formula  symmetry  method  mean atomic volume [A^3/atom]  measured
KAlTe₂  #140  GGA-PBEsol  31.2  -
ZnCd₃Te₃Se  #160  LDA  29.8  -
Pt3Rh  Pm-3m  PET-OMAD-S (machine-learned potential)  14.6  -
BaSrTi2O6  P4/mmm  LDA  11.9  -
PbSn₂O₃  #11  GGA-PBEsol  18.2  -
CsSbWO₆  #74  PET-MAD-S 1.6+D3(BJ) (machine-learned potential)  15.1  -
caesium hexafluorotitanate  #164  GGA-PBE  19.8  volume = 18.59 Å³/atom (295 K, diffraction)
ordered Si₀.₅Sn₀.₅  #186  GGA-PBEsol  26.9  -
Zn₆WTeN₈  #6  PET-OMat-S (machine-learned potential)  12.8  -
AuCuAl4  Cmme  GGA-PBE  16.5  -
ordered InSe₀.₅S₀.₅  #156  MACE-MPA-0+D3(BJ) (machine-learned potential)  28.7  -
HfNbN₂  #123  SevenNet-l3i5 (machine-learned potential)  11.3  -